Crystal & Space group & Method & Calculated E$_{g}$ [eV] & observed \\
\hline
wurtzite-stannite Cu$_{2}$MgSiSe$_{4}$ & - & HSE06 & 2.1 & - \\
MgHfO3 & R3c & r2SCAN0 & 8.2 & - \\
γ′-tetrairon nitride & - & r2SCAN & 0.0 & - \\
FeNi$_{7}$ & P4/mmm & r2SCAN & 0.0 & - \\
TlCrTe$_{2}$ & P$\bar{3}$m1 & r2SCAN & 0.0 & - \\
arsenopyrite-type RuSbTe & - & HSE06 & 1.1 & band gap 0.5 eV \\
SbSiTe3 & R-3 & DD-RSH-CAM with spin-orbit coupling & 0.7 & band gap 0.6 eV (powder, optical absorption edge) \\
Rb2PtTe2 & Immm & r2SCAN+rVV10 & 1.2 & - \\
BaZn$_{2}$O$_{3}$ & Cmc2$_{1}$ & HSE06 & 3.5 & - \\
Tl$_{2}$LaBr$_{5}$ & Pnma & GW (G0W0@HSE06) & 5.3 & - \\
ScNi$_{3}$Ge$_{2}$ & P6$_{3}$/mmc & r2SCAN & 0.0 & - \\
aluminum arsenide & - & GW (G0W0@r2SCAN) & 2.5 & band gap 2.15 eV (zincblende, 300 K, indirect) \\
SrLa$_{2}$Se$_{4}$ & I$\bar{4}$2d & G0W0 with spin-orbit coupling & 3.1 & - \\
ZnGaPS & R3m & HSE06 & 2.8 & - \\
indium oxyhydroxide & Pmn2$_{1}$ & r2SCAN & 2.5 & optical gap 3.7 eV (at an unstated temperature, by diffuse reflectance, on a powder) \\
Mn2Pd3 & Cmcm & r2SCAN & 0.0 & - \\
cubic perovskite magnesium metastannate & - & HSE06 & 2.5 & MgSnO3 (phase not stated): optical gap 3.38 eV (film, direct allowed, spray-deposited from 1:1 Mg:Sn solution, annealed at 500 C, Tauc plot) \\
NbCo$_{2}$Pd & R$\bar{3}$m & r2SCAN & 0.0 & - \\
Ba$_{3}$Al$_{3}$N$_{5}$ & P$\bar{1}$ & HSE06 & 2.8 & - \\
Sr$_{2}$LuNbO$_{6}$ double perovskite & - & r2SCAN & 3.7 & - \\
Mn$_{2}$Sn$_{3}$O$_{8}$ & C2/m & HSE06 & 2.3 & - \\
Rb3(CO3)F & R-3c & HSE06 & 5.4 & - \\
Mg2AsN3 & Cmc21 & r2SCAN & 3.3 & - \\
Sr$_{2}$WO$_{5}$ & P1 & G0W0 with spin-orbit coupling & 4.9 & Sr2WO5 (Pna21): band gap 4.0 eV (powder, UV-vis diffuse reflectance) \\
dimorphite (tetraarsenic trisulfide) & Pnma & HSE06 & 2.7 & - \\
Na$_{2}$MgH$_{4}$ & I4/mmm & HSE06 & 4.5 & - \\
vanadium oxydifluoride & I4cm & HSE06 & 4.0 & - \\
inverse spinel zinc orthostannate & Imma & DD-r2SCANH with spin-orbit coupling & 3.9 & - \\
monoclinic copper germanium sulfide & - & HSE06 & 1.2 & band gap 1.59 eV (exciton photoluminescence) \\
GaSnO3 & P-31m & HSE06 & 2.9 & - \\
Mg$_{2}$NbN$_{3}$ & C2/c & G0W0 with spin-orbit coupling & 2.6 & - \\
paratellurite (tellurium dioxide) & - & HSE06 & 4.2 & optical gap 3.75 eV (α) \\